Simulation summary

PET-OMAD-S (machine-learned potential) run on AlIn2PSb2 (space group Cm), (001)-plane biaxial strain: +1.6% finished: mean atomic volume = 29.6 Å^3/atom
EAM (force field) run on cubic Laves phase W2Zr, (001)-plane biaxial strain: -2.4% finished: mean atomic volume = 18.0 Å^3/atom [observed: unstrained W2Zr (Fd-3m): volume 18.51 Å³/atom (diffraction)]
HSE06@PBE run on Hf2O7Y2 pyrochlore, at 8 gigapascals finished: theoretical energy band gap = 4.81 eV
PBEsol run on CoHfSi (space group F-43m) finished: second-order elastic constant C12 = 116.6 GPa, second-order elastic constant C44 = 38.37 GPa, maximum local spin moment = 0.422 Bohr magnetons, Hill-averaged Poisson ratio = 0.363, polycrystalline longitudinal sound velocity = 4.972 km/s, transverse elastic wave velocity in the polycrystal = 2.307 km/s
LDA run on BCo (space group Pnma), uniaxial strain ε = -3.6% along [100] finished: strain energy = 10.56 meV/atom, σ_uniaxial (tensile > 0) = -12.98 GPa
PBEsol run on hexagonal close-packed K (remark: doubtful) finished: mean atomic volume = 69.2 Å^3/atom [observed: K (Im-3m): volume 75.62 Å³/atom (diffraction)]
PBE run on Cd2GeO6Sn (space group R3) finished: mean atomic volume = 11.8 Å^3/atom
PET-OMat-S (machine-learned potential) run on half-Heusler FeSbTa finished: Voigt–Reuss–Hill shear modulus = 80.55 GPa, Young's modulus (Voigt–Reuss–Hill average) = 209.4 GPa, second-order elastic constant C11 = 323.2 GPa, second-order elastic constant C12 = 100.2 GPa, second-order elastic constant C44 = 64.65 GPa, Hill-averaged Poisson ratio = 0.300
PET-OMat-S (machine-learned potential) run on Ga2InN3 (space group R3), uniaxial strain ε = +1.6% along [0001] finished: mean atomic volume = 13.3 Å^3/atom
r2SCAN+rVV10 run on F6SnZn (space group Pm) finished: mean atomic volume = 12.5 Å^3/atom [observed: F6SnZn (R-3): volume 13.55 Å³/atom (diffraction)]
PET-OMat-S+D3(BJ) (machine-learned potential) run on Sb2SeTe2 (space group R3m), uniaxial strain ε = -1% along [11-20] finished: strain energy = 0.357 meV/atom, σ_uniaxial (tensile > 0) = -0.395 GPa
PBEsol run on C2SiZr (space group P6_3mc) finished: mh* (harmonic average over directions) = 0.204 mₑ, Voigt–Reuss–Hill shear modulus = 42.79 GPa, Young's modulus (Voigt–Reuss–Hill average) = 118.2 GPa, second-order elastic constant C11 = 272.9 GPa, second-order elastic constant C12 = 97.71 GPa
PBEsol run on HfTiSi2 (space group Pmn21), +1% uniaxial strain along [100] finished: mean atomic volume = 15.7 Å^3/atom
r²SCAN run on C2Ge2Si3Sn (space group Cm), (001)-plane biaxial strain: -1% finished: first-shell Si bond distance (max.) = 2.092 Å, (001) out-of-plane strain = 0.681 %
PBEsol run on N8Si3Zr3 (space group R-3m) finished: bulk modulus = 231 GPa
PET-OMat-S (machine-learned potential) run on CHf2Si (space group R-3m) finished: lowest optical phonon frequency at Γ (imaginary shown as negative) = 116.6 1/cm